DFT results

C$_4$Hf$_2$SiTi (space group #156) by SevenNet-l3i5 (machine-learned potential) => volume 13.8 Å3/atom
PtSr$_4$ (space group #10) by PBEsol => volume 43.7 Å3/atom
Cu$_2$MgSrZn$_2$ (space group #164) by HSE12s => computed VBM–CBM gap 0.00 eV
BaCdOSe (space group #186) by PBEsol+D3 (remark: doubtful: it includes the strain energy of another functional's geometry) => formation enthalpy -1.66 eV/atom
PdSbSn (space group #216) by PET-OMat-S (machine-learned potential) => volume 23.9 Å3/atom
Al$_4$GaN$_5$ (space group #44) by r²SCAN => formation enthalpy -1.47 eV/atom
MgIn2S4 (space group P-42m) by PBEsol (remark: without LO-TO splitting) => highest Γ-point phonon frequency 345 cm⁻¹
Pt$_7$Sn (space group #225) by PET-MAD-S 1.6 (machine-learned potential) => minimum optical phonon frequency ω$_{min}$ at the Γ point (imaginary modes negative) 44.68 cm⁻¹
MgSc2SeSTe2 (space group P1), on the lattice of MgIn2SeSTe2 by PBEsol => total (electronic + ionic) dielectric constant 9.5
O$_4$SnZr (space group #15) by GLLB-SC => computed minimum direct energy gap 5.971 eV
GeSiSn$_2$ (space group #156), +1.5% equibiaxial strain in (11$\bar{2}$0) by HSE12s => computed VBM–CBM gap 0.00 eV
AlSb (aluminum antimonide) (space group #136) by PBEsol (remark: without LO-TO splitting) => highest Γ-point phonon frequency 327 cm⁻¹; vs measured: AlSb (F-43m): highest zone-centre phonon 319 cm⁻¹ (infrared reststrahlen reflectivity)
PtS$_2$Se$_2$Sn (space group #12) by r²SCAN => computed minimum direct energy gap 1.215 eV
AgNbNi$_4$ (space group #216) by PET-OMat-S (machine-learned potential) (remark: without LO-TO splitting) => highest Γ-point phonon frequency 390 cm⁻¹
AlGa3CO4 (space group Cc) by PBEsol => formation enthalpy -1.60 eV/atom
S$_2$SeY$_3$ (space group #164) by PBEsol => resistivity–mean free path product in the basal plane 12.36 10⁻¹⁶ Ω m², ρλ along the c-axis 13.36 10⁻¹⁶ Ω m², Hill-averaged Poisson ratio 0.303, isotropic aggregate V$_P$ 5.393 km s⁻¹, aggregate shear-wave velocity V$_S$ 2.868 km s⁻¹, Debye temperature from elastic wave velocities 344.6 K
Zn4SSe3 (space group P-43m) by PBEsol0 => computed VBM–CBM gap 3.08 eV
GaHfRhRu (space group #216), +1.5% equibiaxial strain in (001) by r²SCAN => D(E) averaged from about 0.2 eV below to about 0.2 eV above E$_F$ 0.099 states/eV per atom, strain-induced change in total energy 7.949 meV/atom, avg. in-plane stress (+ = tension) 5.574 GPa
SrCa3Pt (space group Pm-3m) by r2SCAN+rVV10 => D(E) averaged from about 0.2 eV below to about 0.2 eV above E$_F$ 0.646 states/eV per atom
InGa3P2As2 (space group P-4m2) by LDA => formation enthalpy -0.30 eV/atom
AgIrTe$_4$ (space group #10), under 1 GPa by PBEsol => D(E) averaged from about 0.2 eV below to about 0.2 eV above E$_F$ 0.381 states/eV per atom
CaGaSi (space group Imma) by HSE06 => volume 19.4 Å3/atom
ScAlO3 (space group P21/m) by r2SCAN+D3(BJ)-ATM (remark: without LO-TO splitting) => highest Γ-point phonon frequency 818 cm⁻¹
ScZr2MgN (space group P4/mmm), +2.4% biaxial strain in the (001) plane by PBEsol (remark: without LO-TO splitting) => highest Γ-point phonon frequency 551 cm⁻¹
GeNi$_2$Sb (space group #187) by PET-OMat-S (machine-learned potential) => bulk modulus 123 GPa
monoclinic HfO2 (space group P21/c) by HSE06 => computed minimum direct energy gap 5.773 eV; vs measured: smallest direct gap 5.61 eV (monoclinic, powder, 300 K, diffuse reflectance)
Al$_2$CuHf$_2$Ni$_3$ (space group #115) by r2SCAN+rVV10 => formation enthalpy -0.57 eV/atom
PtRh$_4$Ti (space group #216) by HSE06 (remark: doubtful: it includes the strain energy of another functional's geometry) => formation enthalpy -0.17 eV/atom
CdGaInSe$_2$Te$_2$ (space group #5), under 4 GPa by AK13 => relative permittivity ε$_r$ (electronic contribution, averaged over directions) 6.905, n$_{avg}$ (long-wavelength limit, mean over directions) 2.628
HfO$_6$Pt$_2$ (space group #162) by PBEsol => arithmetic mean of the Voigt and Reuss shear moduli 95.12 GPa, polycrystalline Young's modulus (Hill) 250.6 GPa, C$_{11}$ 404.9 GPa, C$_{12}$ 207.1 GPa, C$_{13}$ 189.9 GPa
Cd$_3$HgTe$_6$Zn$_2$ (space group #8), +1% equibiaxial strain in (100) by PBEsol => minimum optical phonon frequency ω$_{min}$ at the Γ point (imaginary modes negative) 25.09 cm⁻¹
Cs$_2$ZrCl$_6$ (cesium zirconium chloride) (space group #164), under uniaxial strain of +1% in the [1$\bar{1}$00] direction by HSE12+SOC => minimum optical phonon frequency ω$_{min}$ at the Γ point (imaginary modes negative) 34.96 cm⁻¹